Calculated properties

| formula | space group | case | theory | remark | total magnetic moment per atom [Bohr magnetons per atom] | experimental value |
|---|---|---|---|---|---|---|
| TiOsFeAl | F4̄3m, cubic | +2.4% (001) biaxial strain | GGA-PBEsol | - | 0.21 | - |
| Ru2Co3Ni2 | R3m | - | GGA-PBEsol | not the ground state | 0.74 | - |
| lead manganese tungstate | C2/m, monoclinic | 120° spin spiral | DFT-LDA | - | 0.00 | - |
| Sr₆FeCoC₈ | P1̄, triclinic | keeping the Ba₆FeCoC₈ lattice | r²SCAN | - | 0.06 | - |
| cubic perovskite BaRuO3 | Pm-3m | - | GGA-PBEsol | - | 0.29 | saturation moment per atom 0.16 μB (3C cubic perovskite) |
| VFeGaC | P6₃mc, hexagonal | - | GGA-PBEsol | - | 0.45 | - |
| Ni₉ZnBi₂ | P4/mmm, tetragonal | - | vdW-DF2 | - | 0.04 | - |
| Co₂PtPd | P4/mmm, tetragonal | FM state | r2SCAN-L | - | 1.12 | - |